Ta2SiGe (Pmm2) was studied in DFT-PBEsol, where its bulk elastic modulus equals 187 GPa.

TlBiS2 (P6_3/mmc) was studied in SevenNet-0 (machine-learned potential), where its bulk elastic modulus equals 36 GPa. Experimentally, TlBiS2 (R-3m) has a bulk modulus of 37.6 GPa.

SnSiO4 (F-43m) was studied in PET-MAD-S 1.6+D3(BJ) (machine-learned potential), where its bulk elastic modulus equals 123 GPa.

Within PET-OMAD-S (machine-learned potential), cubic SrZrO3 is found to have a bulk elastic modulus of 157 GPa. Experimentally, SrZrO3 (Pnma) has a bulk modulus of 157 GPa (powder, quoted from McKnight et al. and Knight and Bull).

Within LDA+U, cubic CdTe is found to have a bulk elastic modulus of 46 GPa. When it is measured, the bulk modulus is 42.4 GPa (zincblende).

Within vdW-DF-C09, LiMg2Hg (Fm-3m) is found to have a bulk elastic modulus of 59 GPa.

KMgScN2 (P-4m2) was studied in DFT-PBEsol, where its bulk elastic modulus equals 49 GPa.

B3AlN2P2 (P3m1) was studied in MACE-MPA-0 (machine-learned potential), where its bulk elastic modulus equals 175 GPa.

Within SevenNet-l3i5 (machine-learned potential), IrCo3Si4 (R3) is found to have a bulk elastic modulus of 221 GPa.

ZrTaSi4 (Amm2) was studied in SevenNet-l3i5 (machine-learned potential), where its bulk elastic modulus equals 155 GPa.

RuCoNi2Si8 (Cmmm) was studied in GFN1-xTB (tight binding), where its bulk elastic modulus equals 123 GPa.

Within MACE-MPA-0 (machine-learned potential), TaWMo2 (Cmm2) is found to have a bulk elastic modulus of 321 GPa.

Within DFT-PBE, Ca3PF3 (Pm-3m) is found to have a bulk elastic modulus of 48 GPa.

Sn3Ge3Si4 (Imm2) was studied in MACE-MPA-0 (machine-learned potential), where its bulk elastic modulus equals 64 GPa.

Within GFN1-xTB (tight binding), wurtzite AlAs (lattice fixed to that of GaAs) is found to have a bulk elastic modulus of 34 GPa. As measured, unstrained AlAs (zincblende, F-43m) has a bulk modulus of 74 GPa.

MgHgSe2 (P3m1) was studied in WC, where its bulk elastic modulus equals 48 GPa.

Within PBE+D3, In2TeSe (R3m) is found to have a bulk elastic modulus of 25 GPa.

Within MACE-MPA-0 (machine-learned potential), YAlO3 (Imma) is found to have a bulk elastic modulus of 179 GPa. As measured, YAlO3 (Pnma) has a bulk modulus of 192 GPa.

Within MACE-MPA-0 (machine-learned potential), MgCd3Te4 (P3m1) is found to have a bulk elastic modulus of 33 GPa.

Within MACE-MPA-0 (machine-learned potential), SnSi2Ge3 (Cm) is found to have a bulk elastic modulus of 63 GPa.

PtBrCl (Cc) was studied in DFT (LDA), where its bulk elastic modulus equals 29 GPa.

Within GFN1-xTB (tight binding), SnGe9 (Imm2) is found to have a bulk elastic modulus of 69 GPa.

HSe (P4_12_12) was studied in rev-vdW-DF2, where its bulk elastic modulus equals 12 GPa.

rock-salt NaCl (Fm-3m) was studied in DFT (LDA), where its bulk elastic modulus equals 32 GPa. In experiments on NaCl (Fm-3m), the bulk modulus is 23.8 GPa (halite, static compression).